DFT results

- UIrSn in P-62m: PBE maximum atomic magnetic moment μ_max 1.95 Bohr magnetons, volume magnetization μ0M 0.39 T, Fermi-level spin polarization magnitude 89 %, energy of the lowest non-ferromagnetic order relative to the ferromagnetic state 42 meV per magnetic atom
- PrRe2Os2B4 in No. 81: PBE bulk elastic modulus 253 GPa
- Sr2NiO3Cl in No. 129: r2SCAN atomic volume 15 Å³/atom
- Li2CuCrO4 in No. 74: r2SCAN maximum atomic magnetic moment μ_max 2.26 Bohr magnetons, volume magnetization μ0M 0.17 T, Fermi-level spin polarization magnitude 100 %, energy of the lowest non-ferromagnetic order relative to the ferromagnetic state -140 meV per magnetic atom
- CoOF in Pmmn: r²SCAN+U+rVV10 mass density 4.92 g/cc
- Li4Sr3Ge2N6 in No. 12: r²SCAN+rVV10 atomic volume 13 Å³/atom; vs measured: volume 12.94 Å³/atom (diffraction)
- ThIrH5 in No. 26: r2SCAN mass density 10.67 g/cc, E_compound − E_competing phases 91 meV/atom, energy of cohesion 3.92 eV atom⁻¹, total DOS at the Fermi energy 0.01 per eV per atom
- tristrontium dibismuthide in No. 164: r²SCAN+rVV10 mass density 5.65 g/cc, energy of cohesion 3.28 eV atom⁻¹
- Zn2FeO3 in No. 36: HSE06 maximum atomic magnetic moment μ_max 3.32 Bohr magnetons, volume magnetization μ0M 0.00 T, energy of the lowest non-ferromagnetic order relative to the ferromagnetic state -5 meV per magnetic atom
- LaVO2N in No. 19: r2SCAN E_compound − E_competing phases 16 meV/atom
- SeSCl2 in R3: r²SCAN+D4 formation enthalpy 0.0 eV atom⁻¹
- Li2SrRh3 in No. 191: r2SCAN mass density 6.67 g/cc, energy of cohesion 3.71 eV atom⁻¹, total DOS at the Fermi energy 0.42 per eV per atom